At the r2SCAN level, CsTlIn2I4 [P2/m, No. 10] (-0.5% uniaxial strain along [010]) (remark: without LO-TO splitting) shows a highest optical phonon frequency at Γ of 77 1/cm.

At the HSE06 level, Ta2V3Re [R-3m, No. 166] (remark: without LO-TO splitting) shows a highest optical phonon frequency at Γ of 429 1/cm.

According to r2SCAN, InGaAl3As5 [Imm2] has an E_form of -0.54 eV per atom.

According to HSE06, CaMoO4 [Cmcm] has a theoretical E_gap of 5.24 eV. Experiment gives CaMoO4 (I41/a) a band gap of 4.76 eV (single crystal, optical absorption edge).

According to PET-OMAD-S (machine-learned potential), MoWRh6 [P-6m2] has a polycrystalline shear modulus in the Voigt-Reuss-Hill approximation of 129.4 GPa, an E_VRH of 337.4 GPa, a highest Gamma-point phonon wavenumber of the calculated cell of 244.2 1/cm, an enthalpy of mixing ΔH_mix from the P63/mmc end members WRh3 and MoRh3 of 0.683 meV/atom, a Poisson's ratio (Hill) of 0.303 and a polycrystalline P-wave velocity of 5.831 km/s.

At the r2SCAN level, Mg3In2Se6 [R3] shows a bulk elastic modulus of 33 GPa.

According to r2SCAN, Fe2BiSbO8 [Immm, No. 71] (+1.6% uniaxial strain along [100]) has a volume of 11.6 Å^3/atom.

According to HSE06+BSE, RbAlC2O6 [R-3, No. 148] has a binding energy of the lowest Q = 0 exciton of 3.114 eV, an optical gap (lowest bright exciton) of 5.893 eV and a 589 nm refractive index with excitonic contributions included of 1.669.